Simulation summary

Within r2SCAN+rVV10, C6HN2OS4 (space group Fdd2) is found to have an electrons per atom (filled shells, C 2p) of 2.4, a band centre from the Fermi level (filled shells, C 2p) of -6.84 eV, an electrons per atom (filled shells, H 1s) of 0.7, a band centre from the Fermi level (filled shells, H 1s) of -8.09 eV, an electrons per atom (filled shells, O 2p) of 4.6 and a band centre from the Fermi level (filled shells, O 2p) of -4.55 eV.

Na4NiTeO6 (space group P-1) was studied in r2SCAN+U, where its hole mass (at 7° from [110]) equals 12 m_e, its hole mass (at 11° from [10−1]) equals 28 m_e and its hole mass (at 24° from [1−11]) equals 40 m_e.

Within r2SCAN meta-GGA, VO2F (space group Cc) is found to have a theoretical least direct gap of 2.18 eV.

C10H6AgNO2 (space group C2/c) was studied in r2SCAN+rVV10, where its mean Bader charge (Ag) equals 0.64 e, its mean Bader charge (C) equals 0.26 e, its mean Bader charge (O) equals -1.23 e, its mean Bader charge (N) equals -1.29 e and its mean Bader charge (H) equals 0.08 e.

Rb3BaBi(P2O7)2 (space group P21) was studied in HSE06 hybrid DFT, where its theoretical least direct gap equals 6.43 eV, its theoretical band gap with spin-orbit coupling equals 5.15 eV and its theoretical least direct gap with spin-orbit coupling equals 5.18 eV.

Within r2SCAN+rVV10, Ca4Sb2Te (space group I-42d) is found to have an electron density of states mass of 5.0 m_e, an effective density of conduction states at 300 K of 2.8e+20 per cm³, a distance to the next conduction band of 0.00 eV, a hole mass of 0.46 m_e, a hole density of states mass of 0.71 m_e and an effective density of valence states at 300 K of 1.5e+19 per cm³.

Within r2SCAN meta-GGA, Cs2Rb2RhO4 (space group C2/m) is found to have an electrons per atom (filled shells, Cs 5p) of 5.9, a band centre from the valence band top (filled shells, Cs 5p) of -8.56 eV, an electrons per atom (filled shells, Rb 4p) of 5.9, a band centre from the valence band top (filled shells, Rb 4p) of -10.81 eV, an electrons per atom (filled shells, Rh 4d) of 7.0 and a band centre from the valence band top (filled shells, Rh 4d) of -3.28 eV.

Within r2SCAN meta-GGA, Mg2MnPd9 (space group P4/mmm) is found to have an elastic constant (C11) of 178 GPa, an elastic constant (C12) of 133 GPa, an elastic constant (C13) of 133 GPa, an elastic constant (C33) of 178 GPa, an elastic constant (C44) of 71.3 GPa and an elastic constant (C66) of 71.3 GPa.

C7H3NO6U (space group P21/c) was studied in r2SCAN+rVV10, where its energy of formation equals -1.01 eV/atom.

Ag15In4Al (space group P4/mmm) was studied in r2SCAN meta-GGA, where its nearest neighbours (Ag–Ag) equals 2.85 Å, its nearest neighbours (Ag–Al) equals 2.85 Å and its nearest neighbours (Ag–In) equals 2.94 Å.

Within r2SCAN meta-GGA, CrCo2Ir (space group P4/mmm) is found to have an energy of formation of -0.03 eV/atom.

Within r2SCAN meta-GGA, ZnAsF5 (space group C2/c) is found to have a nearest neighbours (As–F) of 1.77 Å and a nearest neighbours (Zn–F) of 1.91 Å.

V5MoAl2 (space group P-4m2) was studied in r2SCAN meta-GGA (remark: metallic, and in good metals electrons carry most of the heat), where its bulk over shear modulus equals 2.92, its longitudinal sound speed equals 6.57 km/s, its transverse sound speed equals 3.19 km/s, its mean sound speed equals 3.58 km/s, its Debye temperature equals 443 K and its minimum lattice thermal conductivity equals 1.2 W/(m K).

Ba2MgSeO6 (space group Fm-3m) was studied in r2SCAN meta-GGA, where its electron density of states mass equals 0.34 m_e, its effective density of conduction states at 300 K equals 5e+18 per cm³, its distance to the next conduction band equals 4.25 eV, its hole mass equals 2.2 m_e, its hole density of states mass equals 7.4 m_e and its effective density of valence states at 300 K equals 5e+20 per cm³.

KLiFeCl4 (space group P21) was studied in HSE06 hybrid DFT, where its theoretical least direct gap equals 3.89 eV.

Within r2SCAN meta-GGA, buetschliite (K2Ca(CO3)2) is found to have a shear modulus of 24.0 GPa, a Young's modulus of 62.6 GPa, a Poisson ratio of 0.30, a density of 2.63 g/cm³, a hydrostatic bulk modulus of 48.0 GPa and a universal anisotropy index of 2.2. When K2Ca(CO3)2 (R-3m) is measured, the density is 2.61 g/cm³ (bütschliite, X-ray density) and the bulk modulus is 48.8 GPa (single crystal, 298 K, single-crystal synchrotron XRD in helium to 6 GPa).

ordered Ba0.5Sr0.5In2 (space group Imm2) was studied in r2SCAN meta-GGA, where its states at the Fermi level per eV per atom of its element (Ba 5d) equals 0.18, its states at the Fermi level per eV per atom of its element (Sr 4d) equals 0.15, its states at the Fermi level per eV per atom of its element (In 5s) equals 0.037 and its states at the Fermi level per eV per atom of its element (In 5p) equals 0.16.

InCrSnF6 (space group P3m1) was studied in HSE06 hybrid DFT, where its theoretical band gap equals 3.50 eV.

Within r2SCAN+rVV10 shifted to the HSE06 gap, C6H10ClNO (space group C2/c) is found to have a refractive index at long wavelengths of 1.62, an electronic permittivity of 2.63, a refractive index at 589 nm of 1.64, a birefringence at long wavelengths of 0.078, a birefringence at 589 nm of 0.083 and a Abbe number of 54.

Within r2SCAN meta-GGA, LaPd2Au4 (space group I4/mmm) is found to have an interband ε2 (3 eV) of 11 and an interband ε2 (5 eV) of 7.2.

ZnIn12Bi3 (space group P4/mmm) was studied in r2SCAN meta-GGA, where its states at the Fermi level equals 0.43 per eV per atom.

Within r2SCAN meta-GGA, SrRhZn (space group P4/nmm) is found to have a bulk modulus of 38 GPa.

TaAl14 (space group P42/mnm) was studied in r2SCAN meta-GGA, where its resistivity times mean free path along worst axis equals 20.4 ×10⁻¹⁶ Ω m².

Within r2SCAN meta-GGA, Rb5F6 (space group C2/m) is found to have a mean Bader charge (Rb) of 0.90 e and a mean Bader charge (F) of -0.75 e.

TlPdH2Cl8 (space group P-1) was studied in r2SCAN+rVV10, where its hole mass (at 5° from [110]) equals 31 m_e.

Within r2SCAN meta-GGA, YSc2Mg (space group P4/mmm) is found to have a reflectance (450 nm) of 52 %, a reflectance (550 nm) of 56 %, a reflectance (633 nm) of 56 % and a reflectance (650 nm) of 56 %.

Sc5AgZn4 (space group P4/mmm) was studied in r2SCAN meta-GGA, where its absorption of a small sphere in water (400 to 700 nm) equals 20 μm²/μm³ and its absorption of a small sphere in water (700 to 1350 nm) equals 8.1 μm²/μm³.

Within r2SCAN meta-GGA, Ti6MnSe2 (space group P-62m) is found to have an elastic constant (C11) of 228 GPa, an elastic constant (C12) of 105 GPa, an elastic constant (C13) of 83.6 GPa, an elastic constant (C33) of 173 GPa and an elastic constant (C44) of 85.4 GPa.

Within r2SCAN meta-GGA, CrPt2Cu (space group I4/mmm) is found to have a theoretical band gap with spin-orbit coupling of 0.00 eV.

MgNi2IrB (space group P4/mmm) was studied in r2SCAN meta-GGA, where its absorption of a small sphere in water (400 to 700 nm) equals 19 μm²/μm³ and its absorption of a small sphere in water (700 to 1350 nm) equals 3.8 μm²/μm³.

Ca3Pd2In3 (space group P-62m) was studied in r2SCAN meta-GGA, where its unscreened plasma energy of free electrons equals 4.45 eV, its least unscreened plasma energy over polarisations equals 3.59 eV, its lowest plasmon equals 6.79 eV, its plasmonic quality −ε1/ε2 at 633 nm equals 0.73, its sunlight absorbed by an opaque piece equals 30 % and its daylight through a 10 nm film equals 36 %.

Ba3Si2B6O16 (space group P-1) was studied in r2SCAN with spin–orbit coupling, where its valence spin splitting equals 0.00 meV, its valence spin splitting coefficient α equals 0.00 eV Å, its conduction spin splitting equals 0.00 meV and its conduction spin splitting coefficient α equals 0.00 eV Å.